## MnFe$_2$Co [Cmmm]
MEAM (force field) results
lowest zone-centre optic mode frequency (negative when imaginary): 70.57 cm-1

## (001)-oriented ZrS$_2$ surface [P2$_1$/c], slab thickness = 9.3 Å
PBEsol results
surface energy per unit area: 0.92 J/m^2

## (100)-oriented tetragonal HfO$_2$ surface, slab thickness = 19.7 Å
r2SCAN+D3(BJ)-ATM results
electron affinity χ: 1.58 eV
expt.: HfO2 (phase not stated): electron affinity 2.5 eV

## AgSn$_2$ [Fm$\bar{3}$m], In atom occupying a Sn lattice site, on 1 of 16 sublattice sites
r2SCAN results
remark: doubtful
density of electronic states g(E) within roughly 0.4 eV on either side of the Fermi level: 0.459 states/eV per atom

## stishovite (SiO$_2$)
PBE results
mean atomic volume: 8.1 Å3/atom
expt.: volume 7.77 Å³/atom (300 K, diffraction)

## (11$\bar{2}$0)-oriented Ga$_3$AlN$_4$ surface [P3m1], slab thickness = 4.7 Å
PBEsol results
electron affinity χ: 4.13 eV

## InGa$_3$Al$_2$N$_6$ [Cm], Mn atom occupying an Al lattice site (site 1 of 2), 16.7% Mn-doped
optB88-vdW results
M$_{tot}$ per cell: 4 Bohr magnetons
largest local magnetic moment (spin contribution): 3.588 Bohr magnetons

## (10$\bar{1}$0)-oriented wurtzite MgTe surface [P6$_3$mc], slab thickness = 7.9 Å
PBEsol results
computed minimum vertical band gap: 2.496 eV
expt.: bulk MgTe (β, wurtzite, P63mc): band gap 3.49 eV (direct)